First-principles data

PtS2, isolated sheet by PBE (remark: without LO-TO splitting) => maximum zone-center phonon frequency (no LO-TO splitting) 323 cm^-1
LuO3Sc [C2/m, monoclinic] by mBJ => theoretical smallest direct gap 5.209 eV
chalcopyrite As2CdSi by PBE => a 5.978 angstrom, lattice parameter c 11.10 angstrom, density 4.863 g/cm3, average nearest-neighbor distance 2.465 angstrom, minimum first-shell coordination distance d_min of As 2.396 angstrom, maximum first-shell As–neighbour separation r_max 2.675 angstrom; vs lab value: a = 5.884, c = 10.882 Å (chalcopyrite, 298 K), density 5.117 g/cm³ (chalcopyrite, X-ray)
Ga2LaSe6Y [R32, rhombohedral], at 15 GPa by PBE => cell volume per atom 20 A^3/atom
La4MnOS6 [P63mc, hexagonal] by LDA (remark: not the ground state; doubtful: it includes the strain energy of another functional's geometry) => formation energy from the elements -2.3 eV/atom
In2AsBi [P-4m2] by r2SCAN => lowest optical-branch frequency at the BZ center (negative for an imaginary mode) 27.43 cm^-1
Cu3VSe4 [P-43m] by r2SCAN => cell volume per atom 22 A^3/atom
CsBaSb4 [Pm], +1% biaxial strain in the (100) plane, other dimensions held by revPBE+D3(BJ) => theoretical band-gap energy 0.0 eV
B2 AuLi by r2SCAN => density of electronic states g(E) within roughly 0.2 eV on either side of the Fermi level 0.222 states/eV per atom, ⟨vF⟩ 11.83 10⁵ m/s
Ga3O6Sc [Cm, monoclinic] by PBEsol => theoretical band-gap energy 2.7 eV
bridgmanite (MgO3Si) by SevenNet-0 (machine-learned potential) => energy relative to the Pbcn phase 212.5 meV per atom
Al7As6P [R3m, rhombohedral], +2.4% uniaxial strain along [0001] by PBE => strain-induced change in total energy 5.065 meV per atom, uniaxial stress (+ tensile, − compressive) 2.945 GPa
wurtzite GaSb [P63mc, hexagonal] by WC => cell volume per atom 29 A^3/atom
ordered Mg0.5Zn0.5O [Cm, monoclinic] by MACE-MPA-0 (machine-learned potential) => formation energy from the elements -2.2 eV/atom
F3OV [Pnc2, orthorhombic] by PBE+D3(BJ) => formation energy from the elements -2.5 eV/atom
Al4Ga2N3Sb3 [P3m1, trigonal] by r2SCAN (remark: doubtful: it includes the strain energy of another functional's geometry) => formation energy from the elements -0.4 eV/atom
ordered Mg0.5Cd0.25Zn0.25Te [Pm, monoclinic] by PET-OMat-S (machine-learned potential) => formation energy from the elements -0.7 eV/atom
CsCl-type IRb [Pm-3m, cubic], +1% biaxial strain in the (001) plane by GW (G₀W₀@PBE) => theoretical smallest direct gap 5.736 eV; vs lab value: unstrained IRb (rocksalt, Fm-3m): band gap 6.1 eV
rhombohedral BiAlO3 [R3c], at 2.5 GPa, started as R3c by PBE0@PBE => theoretical band-gap energy 4.9 eV
cubic HfO3Sr [Pm-3m, cubic] by LAK => theoretical band-gap energy 4.5 eV; vs lab value: band gap 6.1 eV (cubic perovskite)
In2GaAlS6 [R3], R3 order with 50% unlike pairs by PW91 (remark: doubtful: it includes the strain energy of another functional's geometry) => total energy minus that of the R3 configuration in which 75% of pairs are unlike 2.046 meV per atom
ordered Ta0.75Nb0.25Ni2 [P3m1, trigonal], +3% shear strain between [0001] and [1-100] by AM05 => theoretical band-gap energy 0.0 eV
Li2MgMn3O8 [R-3m, rhombohedral], +1.2% uniaxial strain along [0001] by PBEsol => largest single-site spin moment (m_max) 2.766 μ_B, strain-induced change in total energy 0.611 meV per atom, uniaxial stress (+ tensile, − compressive) 2.054 GPa; vs lab value: unstrained Li2MgMn3O8 (cation-ordered cubic spinel, P4332): ordered moment 3 μB (powder, for Mn, 1.8 K, SQUID magnetisation isotherm up to 7 T)
GeMg3O4 [Cm, monoclinic], at 9 GPa by LDA => theoretical band-gap energy 2.3 eV
ordered Al1.5Ga0.5O3 [R3, rhombohedral] by PBEsol => lowest optical-branch frequency at the BZ center (negative for an imaginary mode) 213.6 cm^-1, mean clamped-ion dielectric constant 3.519, orientationally averaged refractive index in the long-wavelength limit 1.876, extraordinary minus ordinary refractive index -0.017
NbSSe3W [P3m1, trigonal] by LDA (remark: doubtful: it includes the strain energy of another functional's geometry) => formation energy from the elements -0.8 eV/atom
ZrSe2, sheet by GFN1-xTB (tight binding) (remark: without LO-TO splitting) => maximum zone-center phonon frequency (no LO-TO splitting) 208 cm^-1
ordered Cd0.5Zn0.5Se [P3m1, trigonal] by MACE-MPA-0 (machine-learned potential) => C44 15.05 GPa
AsGePZn [R3m, rhombohedral], +2% biaxial strain in the (0001) plane, other dimensions held by PBE => average nearest-neighbor distance 2.435 angstrom, minimum first-shell coordination distance d_min of As 2.429 angstrom, maximum first-shell As–neighbour separation r_max 2.436 angstrom
rock-salt SnSb [Fm-3m] by r2SCAN+rVV10 => density of electronic states g(E) within roughly 0.2 eV on either side of the Fermi level 0.387 states/eV per atom, ⟨vF⟩ 14.32 10⁵ m/s
GeSi5 [Imm2] by PBE => cell volume per atom 21 A^3/atom
NbO8TiV2 [Cmm2, orthorhombic], +3% shear strain between [001] and [100] by r2SCAN+rVV10 => density of electronic states g(E) within roughly 0.4 eV on either side of the Fermi level 0.280 states/eV per atom, spin polarization near the Fermi level 99.71 %, largest single-site spin moment (m_max) 1.506 μ_B